Computed values

[r²SCAN] zinc-blende AlP: calculated lowest direct band-gap energy E_dir = 3.940 eV [experimental value: smallest direct gap = 3.56 eV (300 K)]
[PET-OMat-S (machine-learned potential)] rhombohedral BiFeO3 (space group R3c, #161), (0001) in-plane biaxial strain of -1% (remark: not the ground state): volume per atom = 12.8 A^3/atom [experimental value: unstrained BiFeO3 (R3c): volume = 12.48 Å³/atom (diffraction)]
[PET-OMat-S (machine-learned potential)] orthorhombic W3MoO12 (space group Pmm2, #25), (001)-plane biaxial strain: -4.5%, cell clamped out of plane: elastic strain energy = 102.4 meV per atom, avg. in-plane stress (+ = tension) = -27.11 GPa
[PET-OMat-S (machine-learned potential)] Ga3Al2As3Sb2 (space group I-4m2), +0.75% uniaxial strain along [110]: volume per atom = 26.3 A^3/atom